First-principles data

formula & case & observed & method & volume [Å³ per atom] \\
\hline
cubic aluminum arsenide & +0.8% uniaxial deformation along [001] & unstrained AlAs (F-43m): volume 22.67 Å³/atom (diffraction) & GFN1-xTB (tight binding) & 21.7 \\